Calculated properties

crystal	symmetry	case	method	remark	result	experiment
UFe4Al8	I4/mmm	-	MACE-MPA-0 (machine-learned potential)	-	volume per atom 15 Å^3/atom	-
Cd2Pb2Sb3P	C2	on the lattice of Cd2Ge2Sb3P	r2SCAN meta-GGA	-	DOS near EF (about ±0.2 eV) 0.419 states/eV per atom	-
FeTi2Ga2	P4/mbm	-3% biaxial strain in the (001) plane	r2SCAN meta-GGA	doubtful	total energy per atom referenced to zero strain 18.31 meV per atom; average in-plane stress (tensile positive) -6.451 GPa	-
hexagonal TeSb2	P-3m1	at 1 GPa	rev-vdW-DF2	-	volume per atom 31 Å^3/atom	-
Fe3Co3Pd2	P4mm	-	r2SCAN meta-GGA	-	DOS near EF (about ±0.2 eV) 0.421 states/eV per atom; spin polarisation in the vicinity of the Fermi level -43.62 %; maximum local spin moment 3.289 Bohr magnetons	-
Ge6Si3C	I-4m2	-	BLYP	doubtful: it includes the strain energy of another functional's geometry	heat of formation 0.3 eV per atom	-
V2RhCo	P4/mmm	on the lattice of V2RhPt	r2SCAN meta-GGA	-	DOS near EF (about ±0.2 eV) 1.228 states/eV per atom; mean Fermi velocity ⟨vF⟩ 3.254 10⁵ m/s	-
GeO2	C2/m	+1% uniaxial strain along [001]	DFT (PBEsol)	-	theoretical Eg (direct) 3.513 eV	unstrained GeO2 (rutile, P42/mnm): band gap 4.68 eV (10 K, optical absorption)
In5AlP5Sb	P3m1	-	TPSSh	-	theoretical bandgap 0.0 eV	-
Co4Ni3Cu	P2/m	-	DFT (PBEsol)	-	magnetic moment 1.0 μB per atom	-
Ge3Cl2Br4	P-3m1	+3.6% biaxial strain in the (0001) plane, other dimensions held	GLLB-SC	-	theoretical Eg (direct) 3.948 eV	-
VRu4Ge3	I4/mmm	-	SCAN	-	volume per atom 13 Å^3/atom	-